Hf$_3$PO (space group Cmcm) | HSE06 | V/N: 15.4 A^3/atom
ordered In$_{0.25}$Al$_{0.75}$As$_{0.25}$Sb$_{0.75}$ (space group P3m1) | PBEsol | V/N: 29.0 A^3/atom
BiAuF$_6$ (space group Fm$\bar{3}$m) | r²SCAN | V/N: 20.3 A^3/atom
ZnMoF$_6$ (space group P4/mmm), P4/mmm order with 67% unlike pairs | r²SCAN | V/N: 15.9 A^3/atom
stannite-type CuMn2InSe4 (space group I-42m), +1% uniaxial strain along [110] | HSE06 | V/N: 25.4 A^3/atom
tetragonal W$_5$Si$_3$ | r²SCAN | V/N: 14.3 A^3/atom
La$_2$FeIr$_4$Pb$_3$ (space group P$\bar{4}$m2) | PBEsol | V/N: 21.5 A^3/atom
Cr$_2$O (space group Pbcn) | PBEsol | V/N: 9.4 A^3/atom
ordered Cu$_2$Zn$_{0.5}$Hg$_{0.5}$SnSe$_3$Te (space group Cm) | PBEsol | V/N: 24.7 A^3/atom
rutile MgF$_2$ | r²SCAN+D3(BJ) | V/N: 10.6 A^3/atom [experimental value: volume = 10.87 Å³/atom (diffraction)]
ordered In$_{0.625}$Ga$_{0.375}$As$_{0.625}$Sb$_{0.375}$ (space group R3m) | CHGNet 0.3.0+D3(BJ) (machine-learned potential) (remark: doubtful: it relaxed to a cell whose proportions differ from the given one's by over 8%) | V/N: 27.9 A^3/atom
PbTe (space group Cmcm) | LDA | V/N: 33.5 A^3/atom [experimental value: PbTe (Fm-3m): volume = 33.90 Å³/atom (diffraction)]
In2Ga3P4Sb (space group Cm), +2.4% uniaxial strain along [010] | r²SCAN | V/N: 24.2 A^3/atom
scheelite-type CaMoO$_4$ (space group I4$_1$/a) | HSE06 | V/N: 13.1 A^3/atom [experimental value: volume = 12.99 Å³/atom (298 K, diffraction)]
ZrMo$_2$SiC$_4$ (space group P3m1) | MACE-MPA-0 (machine-learned potential) | V/N: 12.9 A^3/atom
Ce$_2$Ag$_2$O$_2$TeS (space group Imma) | SOGGA | V/N: 18.5 A^3/atom
KMnCl$_3$ (space group Pm$\bar{3}$m), at 1 GPa | PET-OMat-S (machine-learned potential) | V/N: 25.2 A^3/atom
ordered Sr$_{0.5}$Ca$_{0.5}$Pt$_3$Ga$_2$ (space group P6/mmm) | PET-MAD-S 1.6 (machine-learned potential) | V/N: 18.1 A^3/atom
NbMoCu$_2$Al$_4$ (space group C222) | PBEsol (remark: doubtful: it relaxed to a cell whose proportions differ from the given one's by over 8%) | V/N: 14.4 A^3/atom
La2Ir5PtCd (space group Cm), at 10 GPa | PET-OMAD-S (machine-learned potential) | V/N: 18.0 A^3/atom
Cu$_2$CdSiSe$_2$Te$_2$ (space group C2) | WC | V/N: 24.6 A^3/atom
AuAg$_4$Zn$_4$ (space group I4/mmm) | r²SCAN+D3(BJ)-ATM+SOC | V/N: 15.6 A^3/atom
Al$_6$NP$_4$As (space group P3m1) | PBEsol | V/N: 19.1 A^3/atom
ε-Bi$_2$O$_3$ (space group Pccn), -2.4% biaxial strain in the (001) plane | PBEsol | V/N: 16.8 A^3/atom [experimental value: unstrained Bi2O3 (Pccn): volume = 17.62 Å³/atom (293 K, diffraction)]